Computed values

hexagonal La1 Si2 Zn3 (P6/mmm), input structure in space group P63/m by GGA-PBEsol → N(E) within ~0.4 eV of E_F 0.440 states/eV per atom, E − E(P6/mmm) 2.72 meV/atom
monoclinic Cd1 Hg1 S2 (Cm) by AM05 → mean atomic volume 25.5 Å³/atom
orthorhombic As1 Ca1 I1 Mg1 (Pmm2) by WC → lowest Γ-point phonon frequency excluding acoustic modes (imaginary reported as negative) 19.36 cm-1
Ca3SeTe2 (P-6m2) by PBEsol+D3(BJ) → electron effective mass 0.45 m_0
Nb1 Te4 W1, nanosheet by r²SCAN → N(E) within ~0.2 eV of E_F 0.329 states/eV per atom
tetragonal Ge4 Si3 Sn1 (I-42m), +1.2% shear, axes [001] and [110] by GGA-PBEsol → lowest Γ-point phonon frequency excluding acoustic modes (imaginary reported as negative) 75.42 cm-1
trigonal Ga4 S1 Se3 (P3m1) by rev-vdW-DF2 → harmonic average of the effective mass of holes over crystal directions 0.237 m_0
Pt8Ge3Si5 (Pm) by rSCAN → theoretical E_g 0.00 eV
trigonal Cd1 Se2 Zn1 (P3m1) by PET-MAD-S 1.6 (machine-learned potential) → mean atomic volume 25.7 Å³/atom
trigonal Al3 As1 P2 (P3m1) by r2SCAN+D3(BJ)-ATM → C13 44.41 GPa, C33 173.6 GPa, C44 43.59 GPa, Poisson's ratio (Voigt–Reuss–Hill average) 0.262, hardness (Vickers, empirical estimate) 7.472 GPa, longitudinal wave speed c_L in a polycrystal 7.326 km/s
trigonal As2 Ge2 Te5 (P-3m1) by HSE06@PBE → theoretical E_g 0.52 eV
cubic niobium(IV) oxide (NbO₂) (Fm-3m) by MACE-MPA-0 (machine-learned potential) → mean atomic volume 10.8 Å³/atom; vs experiment: NbO2 (I41/a): volume = 11.69 Å³/atom (diffraction)
monoclinic Au4 Cu3 Pd1 Sn4 (C2/m), pressure: 6 GPa by r2SCAN+D3(BJ)-ATM → N(E) within ~0.4 eV of E_F 0.290 states/eV per atom
hexagonal molybdenum mononitride (MoN) (P-6m2), with the lattice vectors of TaN by GGA-PBE → N(E) within ~0.2 eV of E_F 0.613 states/eV per atom, average band velocity magnitude at E_F 5.633 10⁵ m/s
anatase hafnium dioxide by GGA-PBE → energy relative to the fluorite phase -64.27 meV/atom
cubic Au1 In3 (Fm-3m), with the lattice vectors of In₃Ga by GGA-PBEsol → theoretical E_g 0.00 eV